According to MACE-MPA-0 (machine-learned potential), PdPt3Ge2Si2 (Pm, monoclinic) has an arithmetic mean of the Voigt and Reuss shear moduli of 52.28 GPa, a VRH Young's modulus of 141.0 GPa, a frequency of the highest optical mode at Γ in the computed cell of 349.0 cm^-1, an energy relative to the composition-weighted average of Pd2GeSi and Pt2GeSi in their Pmn21 forms of -8.226 meV/atom, a Poisson's ratio from the Hill-averaged bulk and shear moduli of 0.349 and an aggregate compressional wave velocity VP of 4.392 km s⁻¹.
According to GGA-PBEsol, an indium substitutional on tin (InSn) in ordered Sn0.25Si0.25Ge0.5 (P3m1, trigonal) (11.1% In doping) has a lattice parameter along the a axis of 4.087 angstrom, a unit cell dimension c of 6.843 angstrom, an average distance from the dopant site to its 4 nearest neighbors of 2.560 angstrom and a change in average atomic volume of -0.284 %.
According to DFT-LDA, the (11-20) surface of Hg2SeTe (P3m1) (6.6 Å film) has an EA of 4.48 eV.
Experimentally, Mg0.25Zn0.75O (alloy, wurtzite, P63mc) has a band gap of 3.8 eV (film, 300 K, optical absorption). According to GGA-PBEsol, the (010) face of ordered Mg0.25Zn0.75O (Cm, monoclinic) (4.9 Å thick) has a calculated energy band gap of 1.87 eV.
At the GGA-PBEsol level, Hf2TiN3 (R32, rhombohedral) shows an E_f of -1.56 eV/atom.
At the MACE-MPA-0+D3(BJ) (machine-learned potential) level, Au2SbAsO8 (C2, monoclinic) (remark: doubtful: it relaxed to a cell whose proportions differ from the given one's by over 8%) shows a bulk modulus B of 20 GPa.
According to r2SCAN+rVV10, a neutral tin-on-silicon antisite (SnSi) (next to 2 Ge and 2 Si) in ordered Si0.5Ge0.375Sn0.125 (P1, triclinic) (32-atom supercell) has a calculated widest gap in the density of states around EF of 0.411 eV and a calculated gap between the highest occupied and lowest unoccupied levels of 0.411 eV.
According to GGA-PBE, Hf3Mo2WN6 (P3, trigonal) has a volume per atom of 11.6 Å3/atom.
According to CHGNet 0.3.0 (machine-learned potential), TiSiGe (C2/m, monoclinic) has a volume per atom of 15.2 Å3/atom.
Experiment gives Sb2Te3 (rhombohedral, R-3m) a formation enthalpy of -56.5 kJ/mol (298 K). According to PET-MAD-S 1.6 (machine-learned potential), Sb2Te3 (Immm, orthorhombic) has an E_f of 0.00 eV/atom.
According to GGA-PBEsol, the (11-20) face of alpha-LiGaO2 (5.8 Å thick) has a VBM depth below vacuum of 6.06 eV.
According to GGA-PBEsol, the (100) surface of MnP (Pnma) (5.2 Å film) has a magnetization M of 1.06 Bohr magnetons per atom.